Computed values

Within GGA-PBE, Si<sub>2</sub>TaTi [Pm] (at 2.5 gigapascals) is found to have a density of states within about 0.4 eV of the Fermi energy of 0.531 states/eV per atom.

Within PW91, Au<sub>5</sub>Ni<sub>4</sub>Sn<sub>3</sub> [P3m1] (remark: doubtful: the average over energy may be far from the value at the Fermi level itself, and can even change the other way) is found to have a density of states within about 0.4 eV of the Fermi energy of 0.520 states/eV per atom.

Ga<sub>2</sub>In<sub>2</sub>P<sub>3</sub>Sb [Amm2] (+1% isotropic strain within the (010) plane) was studied in GGA-PBEsol, where its unit-cell edge length a equals 4.126 Å, its b lattice parameter equals 8.209 Å, its c-axis length equals 11.84 Å, its ρ<sub>calc</sub> equals 4.836 g/cm3, its average nearest-neighbor distance equals 2.473 Å and its distance from phosphorus to the closest atom in its first coordination shell equals 2.402 Å.

Cd5BeS3Se3 [P3m1] was studied in GGA-PBEsol, where its formation energy from the elements equals -0.60 eV atom⁻¹.

GeSi2N4 [I-42d] was studied in SevenNet-0 (machine-learned potential), where its formation energy from the elements equals -0.73 eV atom⁻¹.

Within r²SCAN, AlCoRh [Pmmm] is found to have a density of states within about 0.2 eV of the Fermi energy of 0.587 states/eV per atom, an average v<sub>F</sub> of 4.952 10⁵ m/s, a spin polarization ratio near the Fermi energy of -50.23 % and a maximum site-projected spin moment of 2.200 μ_B.

Within GGA-PBE, ordered W<sub>0.5</sub>Mo<sub>0.5</sub>N [P-3m1] (remark: without LO-TO splitting) is found to have a highest-frequency Γ mode without LO–TO splitting of 600 cm^-1.

Within CHGNet 0.3.0 (machine-learned potential), AlNbO<sub>8</sub>Zr<sub>2</sub> [I-4] is found to have a mean atomic volume of 11.1 Å^3/atom.

Within GGA-PBE, Ca<sub>2</sub>Mn<sub>2</sub>N [P4/mmm] (+1% isotropic strain within the (001) plane) is found to have an out-of-plane strain ε<sub>⊥</sub> for the (001) orientation of -0.321 %.

RuSi<sub>2</sub> [Fm-3m] was studied in vdW-DF-cx, where its density of states within about 0.2 eV of the Fermi energy equals 0.758 states/eV per atom and its average v<sub>F</sub> equals 5.606 10⁵ m/s.

Within GGA-PBEsol, Ba2LaCu3O7 [Pmmm] (+0.8% biaxial strain in the (001) plane) is found to have an E<sub>strain</sub> of 1.259 meV atom⁻¹ and an average in-plane stress (tensile positive) of 2.120 GPa.

elemental antimony [Pm-3m] was studied in r²SCAN, where its mean atomic volume equals 29.4 Å^3/atom. Measurements on it find a volume of 31.55 Å³/atom (diffraction).

orthorhombic perovskite barium metatitanate (+3% uniaxial deformation along [100]) was studied in GGA-PBE, where its m<sub>e</sub>* equals 0.85 mₑ. In the lab, unstrained BaTiO3 (P4mm) shows an electron mass of 6.5 m_e.

Within GGA-PBEsol, Al<sub>3</sub>N<sub>7</sub>Sc<sub>4</sub> [R-3m] (+2% isotropic strain within the (0001) plane) is found to have a mean atomic volume of 10.3 Å^3/atom.

HfO<sub>6</sub>Sc<sub>2</sub>Sr [Imm2] was studied in B3LYP, where its theoretical electronic band gap equals 5.88 eV.

Within PET-MAD-S 1.6 (machine-learned potential), an isolated sheet of HSi<sub>3</sub> (ε<sub>biax</sub> = +2% in plane) (remark: without LO-TO splitting) is found to have a highest-frequency Γ mode without LO–TO splitting of 2160 cm^-1.